Calculated properties

Rh$_3$Sn$_2$Bi intermetallic (P$\bar{6}$2m), (0001) slab, another cut by r2SCAN -> surface energy σ 0.65 J m-2
β-NaFeO2-type zinc germanium dinitride by r2SCAN+rVV10 -> magnetization M 0.00 Bohr magnetons per atom
nickel manganese oxide (NiMnO$_2$) (R$\bar{3}$m), temperature: 300 by r2SCAN+U -> r2SCAN+U BTE 4ph share of heat-carrying phonon scattering at T = 300 K 8.2 %, mean free path at which the normalized cumulative κ$_{ph}$ reaches 0.5 at 300 K in r²SCAN+U BTE calculations 54.9 nm
NO$_3$SnTa (Amm2) by HSE06 -> calculated direct gap E$_g$^dir 2.62 eV
ScHgPb intermetallic (F$\bar{4}$3m), (331) slab by r2SCAN -> surface energy σ 0.29 J m-2
Ba2BiAlTe3Se2 (Cmc21) by r2SCAN -> ΔE$_f$ -1.35 eV atom⁻¹
AlCaO$_6$SbZn (P4$_2$/n) by r2SCAN -> ΔE$_f$ -2.41 eV atom⁻¹
Pb2S5 (C2), temperature: 300, bands: hse06, carriers: holes, doping: 19 by AMSET (r2SCAN's bands fitted to HSE06's, with spin-orbit coupling) -> Seebeck coefficient calculated with AMSET at 300 K and a hole concentration of 10¹⁹ cm⁻³ 254 uV/K, p-type PF_max (AMSET, 300 K) 14.0 μW/(cm K²), AMSET best-axis power factor S²σ at optimal hole doping at 300 K 23.9 μW/(cm K²), AMSET peak σS² along the most favorable axis divided by σS² along the least favorable axis at equal p-type doping and 300 K 433.9, ZT_max (p-type, T = 300 K, κ$_{ph}$ assumed) 0.33
Ge$_2$O$_5$Sr (P$\bar{1}$), start: r²SCAN, carriers: electrons by G0W0 from r2SCAN, with spin-orbit coupling where it matters, at 300 K -> DOS mass of electrons m$_{de}$ from G0W0 quasiparticle bands 0.34 m0
scandium nitride (Sc$_5$N$_4$) (R$\bar{3}$m) by r2SCAN -> magnetization M 0.00 Bohr magnetons per atom
calcium nitride (CaN$_4$) (I4/mmm), wavelength: 633, thickness: 10 by r2SCAN -> lowest principal plasma energy 2.43 eV, ratio of the second-largest to the largest principal plasma energy 1, photon-energy span of the optically clear window above the lowest-lying plasmon mode 1.30 eV, R(633 nm) 64 %, −ε$_1$/ε$_2$ at 633 nm 2.25, L* 80
Ta2VMn3 (P-3m1) by r2SCAN -> B$_0$ 252 GPa
CsN$_3$O$_{10}$Ti (P2$_1$) by HSE06 -> calculated direct gap E$_g$^dir 4.15 eV, calculated band gap with SOC 4.15 eV
AsSc$_8$Se$_7$ (Fm$\bar{3}$m) by r2SCAN -> B$_0$ 87 GPa
zinc aluminum tin antimonide (ZnAl$_2$SnSb$_4$) (P$\bar{4}$2m) by r2SCAN -> ΔE$_f$ -0.18 eV atom⁻¹
aluminum molybdenum oxide (AlMo$_3$O$_8$) (P$\bar{1}$), ($\bar{1}$22) slab by r2SCAN -> surface energy σ 1.23 J m-2
AsI$_2$SbZn$_4$ (I$\bar{4}$2m), temperature: 300 by r2SCAN+rVV10 -> c-axis lattice thermal conductivity at 300 K from the Boltzmann transport equation with r2SCAN 1.29 W m-1 K-1
lead vanadium oxide (PbVO$_3$) (P2$_1$/m) by r2SCAN+U (remark: the magnetic order is undecided) -> maximum magnetic moment on an individual atom 0.73 μ_B, J$_s$ 0.16 T, energetic preference for ferromagnetism over the lowest-lying alternative ordering 0.0 meV per magnetic atom
ordered ZnI$_{1.5}$Cl$_{1.5}$ (C2) by r2SCANh -> ΔE$_f$ -0.93 eV atom⁻¹
sodium nickel oxide (NaNi$_3$O$_6$) (C2/m) by r2SCAN+U -> ΔE$_f$ -0.98 eV atom⁻¹
cesium zinc aluminum arsenide (CsZnAlAs$_2$) (I$\bar{4}$m2) by r2SCAN -> shear modulus G 23 GPa, Young modulus 57 GPa
Cu3Ta7O19 (P-1), (100) surface by r2SCAN+U -> surface energy σ 1.34 J m-2
lithium gallium titanium oxide (LiGaTi$_2$O$_6$) (P1) by r2SCAN -> cell volume per atom 10.6 Å^3/atom
bismuth ruthenium fluoride (BiRuF$_6$) (R$\bar{3}$) by r2SCAN (remark: the magnetic order is undecided) -> magnetization M 0.00 Bohr magnetons per atom
nickel zinc germanide (Ni$_3$Zn$_4$Ge$_4$) (P$\bar{4}$3m) by r2SCAN -> ΔE$_f$ -0.10 eV atom⁻¹
ScZr$_4$Os$_5$ intermetallic (P4/m) by r2SCAN -> magnetization M 0.00 Bohr magnetons per atom
diiridium trisulfide (Pbcn) by r2SCAN -> ΔE$_f$ -0.51 eV atom⁻¹ [lab value: formation enthalpy -240 kJ/mol, or -0.49 eV/atom (298 K, thermochemical tables)]
Pd4Pt16As5Se11 (P1) by r2SCAN -> cell volume per atom 18.6 Å^3/atom
Mn$_2$Ni$_4$Sb$_4$TaZr (I$\bar{4}$) by r2SCAN -> magnetization M 0.78 Bohr magnetons per atom
InPSi$_2$ (Pmm2) by r2SCAN+rVV10 -> B$_0$ 81 GPa
F$_{20}$Pb$_7$Sb$_2$ (Imm2) by HSE06 -> calculated E$_g$ 5.72 eV
osmium telluride (OsTe$_3$) (Pnnm), (100) slab by r2SCAN+rVV10 -> surface energy σ 0.70 J m-2